Calculated properties

In experiments on Si (Fd-3m), the volume is 20.02 Å³/atom (298 K, diffraction). When open-framework Si (Si24) [Cmcm, orthorhombic] is calculated with DFT-LDA, the volume is 21.2 Å³ per atom.
We ran MVS on MgRuPb2O6 [C2/m] and found that its density of states within about 0.2 eV of the Fermi level is 0.194 states/eV per atom, its spin polarisation near the Fermi level is 76.22 % and its largest spin moment on one atom is 1.658 μB.
We ran r²SCAN+SOC on rhombohedral LaAgGa₂ [R3̄m, rhombohedral] and found that its density of states within about 0.2 eV of the Fermi level is 0.412 states/eV per atom and its mean Fermi velocity is 6.057 10⁵ m/s.
Experiment gives AgTaO3 (R3c) a volume of 12.10 Å³/atom (diffraction). We ran r²SCAN+D3(BJ)-ATM on monoclinic AgTaO₃ [C2/m, monoclinic] and found that its volume is 14.1 Å³ per atom.